DFT results

HSE06 hybrid DFT gives a random alloy of Zn0.625Ni0.375O in P63mc (remark: The cell didn't keep the structure that is given, since it was strained by 4%, so its values are those of a distorted form) a calculated band-gap energy of 1.98 eV.

r2SCAN+rVV10 predicts that PtSn2Bi2Se2 in C2/m, monoclinic has a calculated band-gap energy of 0.00 eV.

HSE06 hybrid DFT gives the random-alloy phase of Y2.333Gd0.667GaO6 in Cmc21, orthorhombic a calculated band-gap energy of 5.40 eV.

HSE06 hybrid DFT gives the random-alloy phase of Zn0.375Mg0.625SiN2 in Pna21, orthorhombic a calculated band-gap energy of 5.19 eV.

HSE06 hybrid DFT predicts that the random-alloy phase of ZnSe0.378Te0.622 in F-43m, cubic has a calculated band-gap energy of 2.12 eV.

HSE06 hybrid DFT gives the random-alloy phase of SnO0.513S1.487 in P-3m1, trigonal a calculated band-gap energy of 2.69 eV.

HSE06 hybrid DFT gives a random alloy of Sn0.619S0.381O2 in P42/mnm (remark: The cell didn't keep the structure that is given, since its atoms moved up to 1.0 Å from their sites, so its values are those of a distorted form; Its mixing energy is beyond any such alloy's, so the calculation probably failed) a calculated band-gap energy of 1.63 eV.

r2SCAN meta-GGA predicts that ScTaN2 in P63/mmc, hexagonal has a calculated band-gap energy of 0.00 eV.

HSE06 hybrid DFT predicts that the random-alloy phase of Mg0.745Hg0.255S in F-43m, cubic has a calculated band-gap energy of 2.82 eV.

HSE06 hybrid DFT predicts that the random-alloy phase of CdTe0.25S0.75 in P63mc, hexagonal has a calculated band-gap energy of 1.72 eV.

r2SCAN+U gives LaMn7O12 in C2/m, monoclinic a calculated band-gap energy of 0.00 eV.

r2SCAN+rVV10 predicts that α-As2Te3 in C2/m has a calculated band-gap energy of 0.53 eV. In the lab, it shows a band gap of 1.0 eV (monoclinic, 0 K).

HSE06 hybrid DFT gives the random-alloy phase of In0.208Y1.792O3 in Ia-3, cubic a calculated band-gap energy of 4.98 eV.

HSE06 hybrid DFT gives the random-alloy phase of CuB0.5In0.5S2 in I-42d, tetragonal a calculated band-gap energy of 2.10 eV.

HSE06 hybrid DFT predicts that the random-alloy phase of Cu2MgSiSe3S in Pmn21, orthorhombic has a calculated band-gap energy of 2.33 eV.

HSE06 hybrid DFT gives the random-alloy phase of Sc0.5Fe0.5F3 in R-3c, rhombohedral a calculated band-gap energy of 5.44 eV.

HSE06 hybrid DFT predicts that a random alloy of Ge0.938Fe0.062Se2 in I-42d has a calculated band-gap energy of 0.34 eV.

r2SCAN+U+rVV10 gives Mn2Br3F in C2/m a calculated band-gap energy of 3.69 eV.

HSE06 hybrid DFT predicts that the random-alloy phase of Zr0.242Sn0.758Se2 in P-3m1, trigonal has a calculated band-gap energy of 1.00 eV.

r2SCAN meta-GGA gives BaNb4O6 in P4/mmm, tetragonal a calculated band-gap energy of 0.00 eV.

r2SCAN meta-GGA predicts that Ti2Ag in I4/mmm, tetragonal has a calculated band-gap energy of 0.00 eV.

HSE06 hybrid DFT predicts that the random-alloy phase of V0.062Ga0.938N in P63mc, hexagonal has a calculated band-gap energy of 2.25 eV.

HSE06 hybrid DFT predicts that a random alloy of Te0.75Se0.25O3 in R-3c has a calculated band-gap energy of 2.54 eV.

HSE06 hybrid DFT predicts that the random-alloy phase of Ca0.892Ba0.108O in Fm-3m, cubic has a calculated band-gap energy of 4.71 eV.

HSE06 hybrid DFT gives the random-alloy phase of Cu2ZnGe0.375Sn0.625S4 in I-42m, tetragonal a calculated band-gap energy of 1.32 eV.

HSE06 hybrid DFT predicts that the random-alloy phase of Sb1.5Nb0.5O5 in C2/c, monoclinic has a calculated band-gap energy of 2.99 eV.

r2SCAN meta-GGA predicts that BaCu6As2 in P4/mmm, tetragonal has a calculated band-gap energy of 0.00 eV.

HSE06 hybrid DFT gives a random alloy of Ca2Ge0.875Si0.125O4 in Pnma a calculated band-gap energy of 5.47 eV.

r2SCAN meta-GGA gives MAX-phase Mo2GaC a calculated band-gap energy of 0.00 eV. Measurements on Mo2GaC (P63/mmc) find a band gap of 0 eV (a metal, no gap).

r2SCAN meta-GGA predicts that Th3P4-type Ce3S4 has a calculated band-gap energy of 0.00 eV.

HSE06 hybrid DFT predicts that the random-alloy phase of BeSe0.508Te0.492 in F-43m, cubic has a calculated band-gap energy of 2.86 eV.

HSE06 hybrid DFT gives a random alloy of Sn0.619Ge0.381O2 in P42/mnm a calculated band-gap energy of 2.94 eV.